Calculated properties

## Sc2In2GaN5 in R3m, +1.5% biaxial strain in the (0001) plane
BLYP results
hole mass (harmonic mean over directions): 0.679 m_e
energy relative to the unstrained cell: 6.356 meV/atom
mean in-plane stress, positive in tension: 5.361 GPa

## monoclinic WO3 in P21/c, +0.8% biaxial strain in the (001) plane
PBEsol results
remark: doubtful
hole mass (harmonic mean over directions): 1.754 m_e

## trigonal Al3AsP2 in P3m1
PBE results
hole mass (harmonic mean over directions): 0.309 m_e
shear modulus (Hill average): 44.57 GPa
Young's modulus (Hill average): 112.1 GPa
elastic constant C11: 145.0 GPa
elastic constant C12: 47.87 GPa

## tetragonal HfO4Sn in P-421m, +3% uniaxial strain along [110]
r2SCAN+rVV10 results
hole mass (harmonic mean over directions): 1.728 m_e

## B4N3P in Cm, -1.5% biaxial strain in the (001) plane
r²SCAN results
hole mass (harmonic mean over directions): 0.322 m_e
energy relative to the unstrained cell: 7.510 meV/atom
mean in-plane stress, positive in tension: -10.73 GPa

## hexagonal Cl3Y in P63/m
rSCAN results
remark: doubtful
hole mass (harmonic mean over directions): 2.156 m_e

## cubic SrZrO3 in Pm-3m
PBE results
remark: doubtful
hole mass (harmonic mean over directions): 1.297 m_e

## TiO2(B) in C2/m, +1.6% biaxial strain in the (001) plane
PBEsol results
remark: doubtful
hole mass (harmonic mean over directions): 3.957 m_e
measured: unstrained TiO2 (anatase, I41/amd): hole mass = 0.8 m_e (298 K)

## tetragonal CaO6SrZr2 in I-42m
MS2 results
hole mass (harmonic mean over directions): 1.085 m_e

## tetragonal CaO4Sn2Zn in P4mm
r²SCAN results
hole mass (harmonic mean over directions): 0.938 m_e

## tetragonal BaO6SrTi2 in P4/mmm, -1.5% biaxial strain in the (110) plane
r²SCAN results
hole mass (harmonic mean over directions): 1.220 m_e
energy relative to the unstrained cell: 7.411 meV/atom
mean in-plane stress, positive in tension: -6.235 GPa

## tetragonal Cl2Mg in P42/mnm
r²SCAN results
hole mass (harmonic mean over directions): 1.483 m_e

## double perovskite La2LiO6Ru, -1.5% biaxial strain in the (010) plane
PBE results
hole mass (harmonic mean over directions): 2.200 m_e
largest spin moment on one atom: 1.464 μB
energy relative to the unstrained cell: 3.084 meV/atom
mean in-plane stress, positive in tension: -2.542 GPa
measured: unstrained La2LiO6Ru (P21/c): ordered moment = 2.2 μB (powder, for Ru, neutron diffraction)

## orthorhombic CdSeTeZn in Pmm2, -2% uniaxial strain along [010]
PBE+D4 results
hole mass (harmonic mean over directions): 0.167 m_e
energy relative to the unstrained cell: 2.035 meV/atom
uniaxial stress, positive in tension: -1.052 GPa

## InGa2P3 in I-4m2, -3.6% uniaxial strain along [100]
PBEsol results
hole mass (harmonic mean over directions): 0.190 m_e
energy relative to the unstrained cell: 10.95 meV/atom
uniaxial stress, positive in tension: -4.547 GPa

## rock-salt LiCl in Fm-3m, at 6 GPa
LDA results
hole mass (harmonic mean over directions): 1.066 m_e